Compound	Symmetry	Case	Method	V/N [Å³ per atom]	expt.
GdSiO	#12	-	r²SCAN	17.8	-
Al₂CoSn	#194	-	PBEsol	15.8	-
AlInGa2PSb3	P1	P1 order with 83% unlike pairs	r²SCAN	28.2	-
ordered MgSn₀.₅Si₀.₅N₂	#82	-2% axial strain in the [001] direction	PBEsol	12.2	-
Ti₆IrCu	#200	-	PBEsol	15.1	-
Ca₅Ga₂P₄	#64	at 2 GPa	r²SCAN	25.9	-
Hf₂Sn₃Se₁₀	#12	biaxial ε∥ = +1.5%, (001) plane	r2SCAN+D3(BJ)	26.7	-
Fr₃HI₂	#164	-	HSE06	53.5	-
Hf₅S₄	#87	-	vdW-DF2	21.0	-
NaCl3	R-3m	-	r²SCAN	28.5	-
C₄H₅NO₄S	#2	biaxial ε∥ = +2%, (100) plane	r2SCAN+D3(BJ)	10.0	unstrained C4H5NO4S (P-1): volume = 10.29 Å³/atom (150 K, diffraction)
Ag₄Mg₅Tl	#123	biaxial ε∥ = +4.5%, (001) plane	r²SCAN	19.7	-
PdCuSb₄	#123	-	TM	22.9	-
TaMoRuCo₅	#25	-	SevenNet-0 (machine-learned potential)	12.5	-
BeAg₂SnTe₄	#1	-	r²SCAN	30.5	-
Sc₃TiO₂	#194	at 6 GPa	vdW-DF2	14.4	-